Crystal  Space group  Case  Theory  Remark  Volume [Å³ per atom]  experiment
AuIn3  P63/mmc  -  r²SCAN  -  26.7  -
Ba3Zr2Te7  I4/mmm, No. 139  -  PBEsol  -  36.0  -
AuCdGe8  Cmmm  -  PW91  -  21.8  -
CaCu5-type LaCo5  -  -  PET-OMat-S (machine-learned potential)  -  14.5  volume 14.96 Å³/atom (diffraction)
HfZrTiN3  I4mm, No. 107  +0.75% biaxial strain in the (100) plane  SevenNet-l3i5 (machine-learned potential)  -  11.4  -
SiGeO4  Pnc2, No. 30  -  PBE  -  8.7  -
SnSi2O6  C222, No. 21  -1.6% biaxial strain in the (001) plane  PBEsol  -  16.1  -
In3BN4  Cmc21  -  LDA  -  12.2  -
TiRuIrAl  P4mm, No. 99  +2% uniaxial strain along [110]  r²SCAN  -  14.2  -
AuInI4  C2/m, No. 12  -  BLYP+D3  -  37.7  -
TaGe2Sb  R3m, No. 160  -  PBEsol  -  20.2  -
sodium carbonate  C2/m, No. 12  +3% uniaxial strain along [001]  PET-OMat-S (machine-learned potential)  -  12.2  unstrained Na2CO3 (C2/m): volume 11.39 Å³/atom (110 K, diffraction)
Sr2MnVO6  P4/mmm, No. 123  -  SevenNet-l3i5 (machine-learned potential)  -  12.0  -
Na4MgAu  I422, No. 97  +1.5% biaxial strain in the (110) plane  MACE-MPA-0 (machine-learned potential)  -  29.7  -
Sc3Ga2N5  C2/m, No. 12  -1.5% biaxial strain in the (100) plane  PET-OMAD-S+D3(BJ) (machine-learned potential)  -  10.1  -
Ga3P2As  P3m1, No. 156  -  AM05  -  21.0  -
CoNi3Ge2Si2  Pm  -  PBEsol  -  12.3  -
ThCr2Si2-type BaRu2As2  I4/mmm, No. 139  -  revPBE  -  22.4  -
GeSi2P4  P21/m, No. 11  -  PBEsol  -  21.8  -
PbSi7C8  R3m  -1% biaxial strain in the (0001) plane  PBEsol  -  11.0  -
Sn3GeO8  I-42m, No. 121  +1.2% biaxial strain in the (001) plane  PBEsol  -  11.0  -
Ge3SSe2  P-3m1, No. 164  -  PBEsol  -  20.7  -
AlIn3N4  Cm, No. 8  -2.25% biaxial strain in the (010) plane  GFN1-xTB (tight binding)  -  15.7  -
alpha-silicon nitride  -  -3.6% biaxial strain in the (0001) plane  PBEsol  -  10.0  unstrained Si3N4 (P31c): volume 10.49 Å³/atom (diffraction)
cadmium fluoride  P42/mnm, No. 136  -  r²SCAN  -  15.4  CdF2 (Fm-3m): volume 13.03 Å³/atom (diffraction)
InBP2  R3m, No. 160  +2% biaxial strain in the (0001) plane  PET-MAD-S 1.6 (machine-learned potential)  -  18.7  -
zincblende gallium antimonide  -  +3% biaxial strain in the (001) plane  SCAN  -  29.6  -
WMoN2  P-6m2, No. 187  P-6m2 order with 6% unlike pairs  PBEsol  -  9.9  -
W3MoSe8  Imm2, No. 44  -2.25% biaxial strain in the (010) plane  GFN1-xTB (tight binding)  -  18.3  -
Ga2NAs  R3m, No. 160  -  PBE+D3(BJ)  -  17.0  -
Fe5Co3  Cmmm  -  SevenNet-0 (machine-learned potential)  doubtful: it relaxed to a cell whose proportions differ from the given one's by over 8%  11.3  -
3C-silicon carbide  F-43m, No. 216  -  r2SCAN+D3(BJ)  -  10.2  volume 10.35 Å³/atom (diffraction)